crystal & symmetry & system & theory & remark & result & measured \\
\hline
ReGaAl2 & P42/mnm & - & r2SCAN & - & V/N 18.4 Å³ per atom & - \\
palladium platinum telluride (PdPtTe$_2$) & #164 & - & r2SCAN+rVV10 & - & magnetization M 0.00 μB per atom & - \\
Li$_2$ZnGa intermetallic & #216 & - & r2SCAN & - & r2SCAN electron-phonon resistivity at room temperature in the lowest-resistivity direction 7.02 μΩ cm; ρ$_{max}$/ρ$_{min}$ over crystal directions in r2SCAN 1; ρ$_{ph}$(77 K) from Ziman's resistivity formula 0.97 μΩ cm; phonon-limited temperature coefficient of resistivity α (r2SCAN, 300 K) 0.38 % per K; τ$_{Drude}$ (300 K, r2SCAN) 12.8 fs; plasma energy ħω_p (r2SCAN) 7.39 eV & - \\
calcium palladium arsenide (CaPd$_2$As$_2$) & #139 & compare: mixture & LDA against the same mixture & - & LDA decomposition energy (compound minus competing-phase mixture) 12 meV/atom & - \\
Tl2SiF6 & Fm-3m & - & HSE06 & - & calculated energy gap 6.05 eV & - \\
delta-tantalum nitride & - & - & r2SCAN & - & enthalpy of formation -0.95 eV/atom & TaN (phase not stated): formation enthalpy = -58.2 kcal/mol (298 K) \\
Ru2AlSi2 & P-3m1 & - & r2SCAN & - & mass density 6.63 g/cm3; cohesion energy 5.53 eV/atom; N(E$_F$) 0.563 per eV per atom & - \\
KH$_3$F$_4$ & #167 & - & at 0 K, the Pockels tensor & - & maximum clamped Pockels coefficient r^S 0.00 pm/V; largest clamped electro-optic figure of merit n³r/ε with ε along the field 0.00 pm/V; maximum clamped electro-optic figure of merit n³r 0.0 pm/V & - \\
thallium copper tin sulfide (TlCuSnS$_3$) & #162 & temperature: 300 & Boltzmann equation in PET-MAD, on a structure that the potential relaxed and DFT didn't & - & proportion of lattice thermal conductivity due to interband phonon tunnelling at room temperature (Boltzmann transport, machine-learned interatomic potential) 15 %; four-phonon scattering fraction for heat-carrying phonons at room temperature (BTE, MLIP) 18 %; cutoff MFP giving half of the total lattice thermal conductivity at room temperature by the BTE with a machine-learned force field 6.1 nm & - \\
B2 BePd & - & - & r2SCAN & - & enthalpy of formation -0.58 eV/atom & - \\
SrGaSnH & P3m1 & - & r2SCAN & - & enthalpy of formation -0.56 eV/atom & - \\
Zn$_2$NBr & #33 & - & r2SCAN+rVV10 & - & calculated energy gap 2.49 eV & band gap = 3.28 eV \\
lead hafnate & #161 & - & r2SCAN with spin-orbit coupling & - & proportion of conduction band edge spin polarization along one axis, r2SCAN meta-GGA 54 %; r2SCAN spin splitting at the conduction band minimum 15 meV; r2SCAN share of the spin texture along one axis near the VBM 92 %; VBM spin splitting (r2SCAN) 15 meV; r²SCAN conduction-band-edge Rashba constant 0.33 eV Å & - \\
barium zinc oxide (Ba$_2$ZnO$_3$) & #63 & - & r2SCAN & without LO-TO splitting & ω$_{max}$(Γ) 644 cm^-1 & - \\
rubidium tin fluoride (RbSn$_2$F$_5$) & #8 & - & an independent-particle absorption spectrum (r2SCAN+rVV10, shifted to HSE06's gap) & on HSE06's gap & Abbe number 8.4; α(240 nm) 57.96 per μm & - \\
Sn$_2$KSbTe$_4$ & #12 & - & r2SCAN+rVV10 & without LO-TO splitting & ω$_{max}$(Γ) 146 cm^-1 & - \\
Ag2CdGeS4 & Pmn21 & - & r2SCAN & - & mass density 4.77 g/cm3; energy relative to the most stable decomposition products -10 meV/atom; cohesion energy 3.26 eV/atom & density = 4.8334 g/cm³ (orthorhombic, Pmn2_1, X-ray density) \\
manganese gallium nitride & #221 & - & r2SCAN & - & magnetization M 0.70 μB per atom & - \\
CaZr(BO3)2 & R-3 & - & r2SCAN, of the electrons alone, at long wavelengths & - & optical index n 1.813; double refraction 0.134 & - \\
pyrite-type MgSe$_2$ & #205 & - & r2SCAN & - & V/N 22.6 Å³ per atom & - \\
PSeCl9 & Ima2 & - & r2SCAN+D4 & - & calculated Kane energy parameter of the lowest vertical band-to-band transition 1.06 eV & - \\
NaCdBi intermetallic & #216 & - & r2SCAN & - & V/N 28.9 Å³ per atom & - \\
AgMoO$_6$As & #33 & - & r2SCAN with independent particles and HSE06's gap, at 589 nm & - & optical birefringence at λ = 589 nm (provided ħω is below the direct bandgap) 0.232; index of refraction at λ = 589 nm (if hν is below the direct bandgap) 2.17 & - \\
double perovskite MgLa$_2$GeO$_6$ & - & - & r2SCAN & - & hole effective mass in the heaviest direction 2.54 m₀; energy separation between the highest and second-highest valence bands at the VBM k-point 0.31 eV; closest approach in energy of the next band to the lowest conduction band in the vicinity of the CBM 0.00 eV; closest approach in energy of the top valence band to the next lower band around the VBM 0.13 eV & - \\